Computed values

Compound, Space group, experimental value, Functional, Average volume per atom [Å³ per atom]
TiTc₂Al, "Fm3̄m, cubic", -, r2SCAN, 14.3
CsRbTlAlS₄, "C2/c, monoclinic", -, r2SCAN, 30.1
Na₆(CO₃)₂S, "P1̄, triclinic", -, r2SCAN, 14.9
Hf3NiPt2AlSnSb, Imm2, -, r2SCAN, 20.0
NbIrSi₂, "Pbam, orthorhombic", -, r2SCAN, 14.5
Cd₁₆InGe₈Si₈P₃₁, "P1, triclinic", -, r²SCANh, 22.0
Cs4B5C25, Amm2, -, r2SCAN, 14.9
Ba₂YPd₃, "P4̄m2, tetragonal", -, r2SCAN, 28.6
Ta₉W, "Cmmm, orthorhombic", -, r²SCAN+rVV10, 18.0
NiHf₃S₆, "C2/m, monoclinic", -, r2SCAN, 21.4
CuPt₁₄TcO₁₆, "P1̄, triclinic", -, r2SCAN, 12.8
V2O5, P4/n, V2O5 (Pmmn): volume 12.91 Å³/atom (diffraction), r²SCAN+D4, 12.3